DFT results

1. YCuZn<sub>2</sub> in #63: r2SCAN meta-GGA worst-axis ρ<sub>0λ</sub> 17.7 ×10⁻¹⁶ Ω m²
2. SrCa<sub>2</sub>Au<sub>6</sub> in #71: r2SCAN meta-GGA mean Bader charge on strontium atoms 1.46 e, mean Bader charge on calcium atoms 1.44 e, mean Bader charge on gold atoms -0.72 e
3. MgPt3 in I4/mmm: r2SCAN meta-GGA mean Bader charge on magnesium atoms 1.66 e, mean Bader charge on platinum atoms -0.55 e
4. Ba<sub>2</sub>CePaN<sub>4</sub> in #10: r2SCAN meta-GGA DOS at the Fermi level (SOC included) 0.48 per eV per atom
5. Cs₂RhCl₂F₄ in I4/mmm: r²SCAN with spin–orbit coupling spin-only magnetisation 0.06 T
6. neptunium(IV) fluoride (NpF<sub>4</sub>) in #15: r²SCAN+U E<sub>f</sub> -3.96 eV atom⁻¹
7. Ca2Ni6As5 in I4/mmm: r2SCAN meta-GGA shear modulus G 44.9 GPa, modulus of elasticity in tension 118 GPa, Poisson's ratio ν 0.31, ρ<sub>calc</sub> 6.62 g/cm^3, bulk modulus (K) 104 GPa, universal anisotropy index A^U 0.57
8. BaMnAsO6 in P312: r²SCAN+U E<sub>f</sub> -1.94 eV atom⁻¹
9. La<sub>3</sub>SnO in #221: r²SCAN+rVV10 E<sub>f</sub> -1.72 eV atom⁻¹
10. double perovskite Sm<sub>2</sub>MgIrO<sub>6</sub>: r²SCAN shifted to the HSE06 gap RI at 589 nm (close to the ab-plane normal) 1.12, refractive index n<sub>b</sub> at 589 nm 1.19, refractive index n at 8° from [100] (λ = 589 nm) 1.54
11. LuU<sub>4</sub>O<sub>4</sub>S<sub>5</sub> in #139: r2SCAN meta-GGA 5f orbital population per U atom (occupied states) 2.8, normalized first moment of the occupied U 5f projected density of states about E<sub>F</sub> -1.31 eV, 2p orbital population per O atom (occupied states) 4.6, normalized first moment of the occupied O 2p projected density of states about E<sub>F</sub> -5.54 eV, 3p orbital population per S atom (occupied states) 4.6, normalized first moment of the occupied S 3p projected density of states about E<sub>F</sub> -3.66 eV
12. ScNi2Ga in Fm-3m: r2SCAN meta-GGA C<sub>abs</sub>/V of a small sphere in water (400–700 nm) 20 μm²/μm³, C<sub>abs</sub>/V of a small sphere in water (700–1350 nm) 7.1 μm²/μm³
13. Y<sub>3</sub>ScIr<sub>8</sub> in #160: r2SCAN meta-GGA worst-axis ρ<sub>0λ</sub> 24.7 ×10⁻¹⁶ Ω m²
14. Tl<sub>4</sub>HgPu<sub>3</sub>O<sub>12</sub> in #12: r²SCAN+U spin splitting between the valence band edges 0.30 eV, conduction band edge splitting ΔE<sub>c</sub> between spin channels 0.74 eV
15. YbMn<sub>2</sub>Sb<sub>2</sub> in #164: r²SCAN+rVV10 bulk modulus 51 GPa; vs measured: bulk modulus 42.17 GPa (single crystal, single-crystal XRD in a diamond anvil cell)
16. C26H32N10NiS2 in P-1: r²SCAN+rVV10 shortest C–H distance 1.07 Å, shortest C–N distance 1.18 Å, shortest C–S distance 1.63 Å, shortest Ni–N distance 2.05 Å
17. Pd2NiSi in Cmcm: r2SCAN meta-GGA 4d orbital population per Pd atom (occupied states) 9.3, normalized first moment of the occupied Pd 4d projected density of states about E<sub>F</sub> -3.62 eV, 3d orbital population per Ni atom (occupied states) 8.9, normalized first moment of the occupied Ni 3d projected density of states about E<sub>F</sub> -1.54 eV, 3p orbital population per Si atom (occupied states) 2.8, normalized first moment of the occupied Si 3p projected density of states about E<sub>F</sub> -4.95 eV
18. Ni<sub>5</sub>Pt in #8: r²SCAN with spin–orbit coupling magnetocrystalline anisotropy constant 0.80 MJ/m³, magnetocrystalline energy 0.069 meV per magnetic atom, magnetocrystalline anisotropy field μ₀H_A 2.9 T, magnetic hardness parameter √(K/(μ₀M_s²)) 1.46, theoretical (BH)_max 95 kJ/m³, spin-only magnetisation 0.69 T
19. HfZrTiNi<sub>2</sub>Pd<sub>2</sub>As<sub>4</sub> in #6: r2SCAN meta-GGA mean Bader charge on hafnium atoms 1.73 e, mean Bader charge on zirconium atoms 1.60 e, mean Bader charge on titanium atoms 1.45 e, mean Bader charge on nickel atoms -0.15 e, mean Bader charge on palladium atoms -0.48 e, mean Bader charge on arsenic atoms -0.88 e
20. KNbS<sub>6</sub> in #9: r²SCAN shifted to the HSE06 gap n(0) 2.43, high-frequency dielectric constant ε<sub>∞</sub> 5.89, real part of the complex refractive index at 589 nm 2.62, optical anisotropy Δn in the long-wavelength limit 0.192, birefringence at 589 nm 0.232, direct absorption edge (α = 1 μm⁻¹) 2.68 eV
21. V<sub>2</sub>Ir<sub>2</sub>Pd in #127: r2SCAN meta-GGA free-carrier plasma frequency 3.60 eV, root-mean-square Fermi velocity 2.99 ×10⁵ m/s, electrical resistivity times electron MFP 13.1 ×10⁻¹⁶ Ω m², minimum plasma energy ħω_p 2.95 eV, largest principal value of ω<sub>p</sub> 4.63 eV, ρ × λ (best axis) 7.85 ×10⁻¹⁶ Ω m²
22. KYb(BH<sub>4</sub>)<sub>4</sub> in #15: r2SCAN meta-GGA elastic constant C<sub>11</sub> 16.0 GPa, elastic constant C<sub>12</sub> 2.5 GPa, elastic constant C<sub>13</sub> 5.2 GPa, elastic constant C<sub>22</sub> 11.0 GPa, elastic constant C<sub>23</sub> 1.8 GPa, elastic constant C<sub>33</sub> 10.3 GPa
23. Y₂RuF₂ in I4/mmm: r2SCAN meta-GGA unscreened Drude plasma energy 2.62 eV, minimum Drude plasma frequency over polarization directions 0.80 eV, first (lowest) plasmon energy 4.97 eV, spectral width of the transmission window above the plasmon 0.00 eV, absorptance averaged over the solar spectrum in the opaque limit 57 %, daylight transmittance of a 10 nm film 37 %
24. Rb4Ce3NpS8 in R-3m: r²SCAN+rVV10 shortest Np–S distance 2.84 Å, shortest Ce–S distance 2.87 Å, shortest Rb–S distance 3.34 Å